Within PBE+U+D3, MgZn2O3 (space group P3m1) is found to have a calculated largest E$_{g}$ near the Fermi energy of 1.477 eV and a calculated E$_{gap}$ (HOMO-LUMO) of 1.477 eV. In experiments on MgZn2O3 (alloy, P63mc), the band gap is 3.99 eV (film, optical transmission).
A Mo$_{\mathrm{Ta}}$ center in magnesium tantalate (MgTa$_{2}$O$_{6}$) (space group P4$_{2}$/mnm) (1 in 8) was studied in PBEsol+U, where its calculated largest E$_{g}$ near the Fermi energy equals 1.600 eV and its calculated E$_{gap}$ (HOMO-LUMO) equals 0.070 eV. When MgTa2O6 (P42/mnm) is measured, the optical gap is 4.28 eV (at an unstated temperature, from the absorption edge in transmission, on a single crystal).
A C$_{\mathrm{Si}}^{×}$ center in 3C-silicon carbide (space group F$\bar{4}$3m) (54-atom cell) was studied in HSE06@PBE, where its calculated largest E$_{g}$ near the Fermi energy equals 2.273 eV and its calculated E$_{gap}$ (HOMO-LUMO) equals 2.273 eV. Measurements on undoped SiC (cubic, F-43m) find a band gap of 2.39 eV (300 K).
Within PBE0@PBE, Si5GeN8 (space group Pm) is found to have a calculated largest E$_{g}$ near the Fermi energy of 6.193 eV and a calculated E$_{gap}$ (HOMO-LUMO) of 6.193 eV.
Within DFT-PBE, YCsO$_{2}$ (space group P6$_{3}$/mmc) is found to have a calculated largest E$_{g}$ near the Fermi energy of 2.887 eV and a calculated E$_{gap}$ (HOMO-LUMO) of 2.887 eV.
Within SCAN, a V$_{\mathrm{In}}^{×}$ center in GaInO$_{3}$ (space group R$\bar{3}$) (40-atom cell) is found to have a calculated largest E$_{g}$ near the Fermi energy of 1.527 eV and a calculated E$_{gap}$ (HOMO-LUMO) of 0.179 eV. Experimentally, undoped GaInO3 (β-Ga2O3 type, C2/m) has a band gap of 3.3 eV (approximate).
TiHf$_{2}$S$_{6}$ (space group C2/m) was studied in PBE+D3(BJ), where its calculated largest E$_{g}$ near the Fermi energy equals 0.302 eV and its calculated E$_{gap}$ (HOMO-LUMO) equals 0.302 eV.
A V$_{\mathrm{S}}^{×}$ center (site 2 of 3) in Mo$_{2}$S$_{3}$Se (space group Pmm2) (24-atom cell) was studied in HSE06@PBE, where its calculated largest E$_{g}$ near the Fermi energy equals 0.751 eV and its calculated E$_{gap}$ (HOMO-LUMO) equals 0.751 eV. Experiment gives Mo2S3Se (alloy, P63/mmc) an optical gap of 1.79 eV (1 layer, photoluminescence).
ZnCdMg$_{2}$S$_{4}$ (space group R3m) was studied in HSE06@PBE, where its calculated largest E$_{g}$ near the Fermi energy equals 2.922 eV and its calculated E$_{gap}$ (HOMO-LUMO) equals 2.922 eV.
elpasolite GaKRb$_{2}$F$_{6}$ (space group Fm$\bar{3}$m) was studied in PBE0@PBE, where its calculated largest E$_{g}$ near the Fermi energy equals 8.828 eV and its calculated E$_{gap}$ (HOMO-LUMO) equals 8.828 eV.
BaSr2P2O8 (space group R-3m) was studied in WC, where its calculated largest E$_{g}$ near the Fermi energy equals 5.160 eV and its calculated E$_{gap}$ (HOMO-LUMO) equals 5.160 eV.
A Sb$_{\mathrm{Sn}}$ center (site 2 of 3) in Sn$_{3}$GeO$_{8}$ (space group P2) (1 in 6) was studied in LAK, where its calculated largest E$_{g}$ near the Fermi energy equals 1.679 eV and its calculated E$_{gap}$ (HOMO-LUMO) equals 0.000 eV.
In substituting for Zn (site 4 of 5) in ZnO (space group R3m) (6.67% In) was studied in DFT-PBEsol, where its calculated largest E$_{g}$ near the Fermi energy equals 0.212 eV and its calculated E$_{gap}$ (HOMO-LUMO) equals 0.000 eV. In experiments on undoped ZnO (P63mc), the band gap is 3.4 eV (0 K).
chalcopyrite magnesium silicon nitride was studied in DFT-PBEsol, where its calculated largest E$_{g}$ near the Fermi energy equals 3.366 eV and its calculated E$_{gap}$ (HOMO-LUMO) equals 3.366 eV. In experiments on MgSiN2 (Pna21), the band gap is 5.6 eV (X-ray emission and absorption).
A N$_{\mathrm{O}}$ center (site 1 of 6) in Al$_{3}$GaO$_{6}$ (space group Cm) (1 in 18) was studied in r²SCAN+D3(BJ), where its calculated largest E$_{g}$ near the Fermi energy equals 2.578 eV and its calculated E$_{gap}$ (HOMO-LUMO) equals 2.070 eV. When Al3GaO6 (alloy, R-3c) is measured, the band gap is 7.88 eV (film, XPS energy-loss onset).
A neutral Br interstitial in Li4Cl3Br (space group C2/m) (under +3% of biaxial strain in the (001) plane ({311} on the underlying cubic axes), 32-atom cell) was studied in optB88-vdW, where its calculated largest E$_{g}$ near the Fermi energy equals 4.232 eV and its calculated E$_{gap}$ (HOMO-LUMO) equals 0.568 eV.
Within HSE06@PBE, a Zn$_{\mathrm{Mg}}^{×}$ center in ZnMg$_{3}$O$_{4}$ (space group Pm$\bar{3}$m) (32-atom cell) is found to have a calculated largest E$_{g}$ near the Fermi energy of 3.893 eV and a calculated E$_{gap}$ (HOMO-LUMO) of 3.893 eV.
Within HSE03, a P$_{\mathrm{Se}}$ center in Janus SnSSe (under +0.75% of biaxial strain in the (0001) plane, 1 in 9) is found to have a calculated largest E$_{g}$ near the Fermi energy of 0.663 eV, a calculated E$_{gap}$ (HOMO-LUMO) of 0.040 eV and a max. atomic spin moment m$_{s}$ of 0.140 μ_B. In the lab, SnSSe (alloy, P-3m1) shows a band gap of 1.59 eV (nanostructure, diffuse reflectance).
Within HSE06@PBE, a neutral Se-on-Cd antisite (site 3 of 4) in Cd6Se5Te (space group R3) (24-atom cell) is found to have a calculated largest E$_{g}$ near the Fermi energy of 1.545 eV and a calculated E$_{gap}$ (HOMO-LUMO) of 1.545 eV.
An O$_{\mathrm{N}}$ center (next to 6 Al) in GaAl$_{3}$N$_{4}$ (space group Pm$\bar{3}$m) (1 in 16) was studied in DFT-HSE06, where its calculated largest E$_{g}$ near the Fermi energy equals 2.981 eV and its calculated E$_{gap}$ (HOMO-LUMO) equals 0.000 eV. In experiments on Al0.75Ga0.25N (alloy, wurtzite, P63mc), the band gap is 5.25 eV (film, 300 K, deep-UV photoluminescence).
Within DFT-r2SCAN, a Ti$_{\mathrm{Sb}}$ center in Na$_{3}$SbSeS$_{3}$ (space group R3m) (1 in 4) is found to have a calculated largest E$_{g}$ near the Fermi energy of 2.065 eV and a calculated E$_{gap}$ (HOMO-LUMO) of 0.000 eV.
A neutral Se interstitial in Hf3S5Se (space group P3m1) (36-atom cell) was studied in rev-vdW-DF2 (remark: doubtful: the cell, or its vacuum, may be too small for this result), where its calculated largest E$_{g}$ near the Fermi energy equals 0.521 eV and its calculated E$_{gap}$ (HOMO-LUMO) equals 0.521 eV. As measured, undoped Hf3S5Se (alloy, P-3m1) has a band gap of 1.73 eV (300 K, optical absorption edge).
A neutral Cd vacancy in spinel CdIn2O4 (space group Fd-3m) (28-atom cell) was studied in LAK, where its calculated largest E$_{g}$ near the Fermi energy equals 1.170 eV and its calculated E$_{gap}$ (HOMO-LUMO) equals 0.298 eV.
Within PBE0, a neutral N interstitial in GaAl4N5 (space group C2/m) (30-atom cell) is found to have a calculated largest E$_{g}$ near the Fermi energy of 2.888 eV, a calculated E$_{gap}$ (HOMO-LUMO) of 2.007 eV, a total magnetic moment per cell of 0.996 μ_B and a max. atomic spin moment m$_{s}$ of 0.247 μ_B.